Calculated properties

LaInO3 (Imma) was studied in GGA-PBEsol, where its cell volume per atom equals 14.0 A^3/atom. Experimentally, LaInO3 (Pnma) has a volume of 13.97 Å³/atom (295 K, diffraction).
AgCuS (Cmcm) was studied in PET-MAD-S 1.6 (machine-learned potential), where its cell volume per atom equals 18.0 A^3/atom. Experimentally, AgCuS (Cmcm) has a volume of 18.00 Å³/atom (diffraction).
Within GGA-PBEsol, rhombohedral NiPt (R-3m, rhombohedral) (+2.4% strain applied along the [0001] axis) is found to have a cell volume per atom of 13.2 A^3/atom.
Within GGA-PBEsol, TaNbC2 (Imma) is found to have a cell volume per atom of 11.0 A^3/atom.
Within PET-OMat-S (machine-learned potential), rhombohedral Ca₂BVO₆ (R3, rhombohedral) is found to have a cell volume per atom of 12.0 A^3/atom.
Within PET-OMat-S (machine-learned potential), Li2SrNb2O7 (Cmcm) (-1.5% biaxial strain in the (001) plane) is found to have a cell volume per atom of 12.0 A^3/atom. Experiment gives unstrained Li2SrNb2O7 (Cmcm) a volume of 11.74 Å³/atom (diffraction).
BPO4 (I-4) (at 15 GPa) was studied in PET-OMat-S+D3(BJ) (machine-learned potential), where its cell volume per atom equals 8.8 A^3/atom. In the lab, BPO4 (P3121) at ambient pressure shows a volume of 9.48 Å³/atom (diffraction).
hexagonal Sc₂TaBiN₄ (P-6m2, hexagonal) (+3% strain applied along the [1-100] axis) was studied in GGA-PBE, where its cell volume per atom equals 12.6 A^3/atom.
rhombohedral ZnGeAs₂ (R3m, rhombohedral) was studied in GGA-PBE, where its cell volume per atom equals 23.7 A^3/atom. Experiment gives ZnGeAs2 (I-42d) a volume of 22.40 Å³/atom (diffraction).
Within MACE-MPA-0 (machine-learned potential), tetragonal Te₃SeO₁₂ (P4/m, tetragonal) is found to have a cell volume per atom of 12.9 A^3/atom.
monoclinic ZrTi₆N₇ (C2/m, monoclinic) (ε_biax = -1.6% in the (001) plane) was studied in GFN1-xTB (tight binding), where its cell volume per atom equals 9.1 A^3/atom.
cubic TiGe (F-43m, cubic) was studied in GGA-PBE, where its cell volume per atom equals 25.0 A^3/atom.